crystal  symmetry  system  experiment  theory  remark  result
Ba3ScIr2O9  P-3m1  K substituting for Ba (site 1 of 2), 1 in 6  -  r2SCAN  -  substitution energy E_sub 4.11 eV
monoclinic Sr3Pt7Au2  C2/m, no. 12  Ag(Au) center, 1/6 substitution  -  r²SCAN+SOC  -  density of states within about 0.4 eV of the Fermi energy 0.499 states/eV per atom
orthorhombic FeCoSi  Pnma, no. 62  -  -  MVS  -  density of states within about 0.4 eV of the Fermi energy 0.767 states/eV per atom; degree of spin polarisation around E_F -54.00 %; highest spin magnetic moment among all atomic sites 2.499 Bohr magnetons
monoclinic NbTe2Se  Pm, no. 6  -  -  rev-vdW-DF2  doubtful: the cell and its end members may not have kept one structure  energy relative to the composition-weighted average of NbTe3 and NbSe3 in their P21/m forms 19.42 meV/atom
SrY4In5  P4/mmm  -  -  WC  doubtful: it includes the strain energy of another functional's geometry  ΔE_f -0.54 eV atom⁻¹
orthorhombic BaSr4Ca  Amm2, no. 38  -  -  PET-OMAD-S (machine-learned potential)  -  transverse wave speed c_T in a polycrystalline solid 1.449 km s⁻¹; elastic Debye temperature θ_D 129.5 K
1T''-VTe2  C2/m  -  -  r²SCAN+D3(BJ)  -  unit-cell parameter a 14.30 angstrom; cell length b 3.579 angstrom; c 9.136 angstrom; ρ 6.981 g/cm3; mean distance to the closest neighbouring atom 2.617 angstrom; lattice angle β of the conventional cell 110.8 °
rhombohedral Rh3Al4  R-3m, no. 166  (0001) slab, 13.4 Å thick film  -  WC  -  calculated energy band gap 0.00 eV
trigonal KIrS2  P-3m1, no. 164  (11-20) slab, 7.3 Å thick film  -  r2SCAN  -  E_surf 0.91 J/m^2
triclinic K2Sn4SeS7  P1, no. 1  -  -  HSE06  -  average S nearest-neighbor distance 2.378 angstrom
monoclinic Mg2SeS5  C2/c, no. 15  -  -  PET-OMat-S (machine-learned potential)  -  bulk elastic modulus 39 GPa
orthorhombic Ti4Au4Al3In  Imm2, no. 44  -  -  SevenNet-0 (machine-learned potential)  -  volume 17.0 Å3/atom
hexagonal Ba3Al5  P63/mmc, no. 194  Ga(Al) center (3-fold site), 1/20 substitution  -  r2SCAN  -  density of states within about 0.4 eV of the Fermi energy 0.424 states/eV per atom
monoclinic Ga2NP  Cm, no. 8  -  -  HSE06  -  calculated largest spacing between adjacent energy levels near the Fermi level 0.746 eV; calculated gap between the highest occupied and lowest unoccupied levels 0.746 eV
orthorhombic TiMoGe4  F222, no. 22  -  -  r2SCAN  -  unit-cell parameter a 4.898 angstrom; cell length b 8.695 angstrom; c 8.731 angstrom; ρ 7.759 g/cm3; mean distance to the closest neighbouring atom 2.590 angstrom; average distance between Mo and its 10 nearest neighbours 2.770 angstrom
rhombohedral Na3VO3S  R3c, no. 161  Cl(S) center, 1/4 substitution  -  AM05  -  total magnetization of the cell 1 Bohr magnetons; highest spin magnetic moment among all atomic sites 0.499 Bohr magnetons
tetragonal SrAu5Ga  I-4m2, no. 119  (100) slab, 3.6 Å thick film  -  PBEsol  -  E_surf 1.04 J/m^2
MnTe2  P-3m1  -  MnTe2 (Pa-3): highest zone-centre phonon = 183 cm⁻¹ (single crystal, polarised Raman scattering)  LDA  doubtful; without LO-TO splitting  maximum zone-center phonon frequency (no LO-TO splitting) 255 cm^-1
tetragonal CaCuO2  P4/mmm, no. 123  Zr(Ca) center, 1/8 substitution  -  HSE06  -  density of states within about 0.4 eV of the Fermi energy 0.130 states/eV per atom
monoclinic BaTi2AlO6  Cm, no. 8  neutral Va(Ti) center (6-fold site), 30-atom supercell, referenced to the pure elements  -  PBEsol  doubtful: the cell, or its vacuum, may be too small for this result  defect formation energy 4.58 eV
trigonal WTiSi3C5  P3m1, no. 156  B(C) center (next to 1 Si and 3 Ti), 1/20 substitution  -  SevenNet-0 (machine-learned potential)  doubtful: the cell's symmetry or starting geometry may have kept it from a lower structure  substitution energy E_sub 2.18 eV
orthorhombic Sc4TaPN4  Immm, no. 71  -  -  vdW-DF2  -  calculated energy band gap 0.00 eV
tetragonal TaNi9Sb2  P4/mmm, no. 123  Nb(Ta) center, 1/4 substitution  -  r²SCAN+SOC  doubtful: it includes the strain energy of another functional's geometry  substitution energy E_sub 0.31 eV
triclinic Sn2Ge5  P-1, no. 2  neutral Ge(Sn) center (next to 3 Ge and 1 Sn), 28-atom supercell, Sn-rich conditions  -  PET-OMat-S (machine-learned potential)  -  defect formation energy -0.11 eV
orthorhombic YMn4Si2  Cmmm, no. 65  (110) slab, 14.7 Å thick film  -  LDA  -  E_vac − E_F 5.16 eV
monoclinic Sc8FeCu2  C2/m, no. 12  neutral Fe(Cu) center, 33-atom supercell, referenced to the pure elements  -  PBEsol  -  defect formation energy 0.42 eV
monoclinic Sc6HfTi3N8  Cm, no. 8  -  -  PBEsol  -  volume 11.9 Å3/atom
BaRhPd2Ga4  R-3m  -  -  r2SCAN  -  unit-cell parameter a 4.263 angstrom; c 29.48 angstrom; ρ 7.859 g/cm3; mean distance to the closest neighbouring atom 2.699 angstrom; shortest nearest-neighbor distance 2.597 angstrom
tetragonal BaMgAu2Ga  I-4m2, no. 119  (100) slab, 4.4 Å thick film  -  r²SCAN+SOC  doubtful  density of states within about 0.2 eV of the Fermi energy 0.464 states/eV per atom
L12 TaCo3  -  Pb(Ta) center, 1/8 substitution  -  HSE06  -  density of states within about 0.4 eV of the Fermi energy 0.308 states/eV per atom
rhombohedral Fe4Ni  R-3m, no. 166  (10-11) slab, 8.4 Å thick film  -  r2SCAN  -  E_vac − E_F 4.30 eV
monoclinic Ac2Cu2O5  C2/m, no. 12  (001) slab, 9.8 Å thick film  -  HSE06  -  density of states within about 0.2 eV of the Fermi energy 0.143 states/eV per atom